First-principles data

crystal  symmetry  theory  average volume per atom [Å³/atom]  observed
K5AgSb2  R-3m  r2SCAN+rVV10  36.4  -
CoPt3  I4/mmm  r²SCAN  14.5  CoPt3 (Pm-3m): volume 14.06 Å³/atom (diffraction)
NpS6Sb3  P21/m  r2SCAN+rVV10  24.8  -
FeIrSe4  P21/c  r²SCAN  18.4  -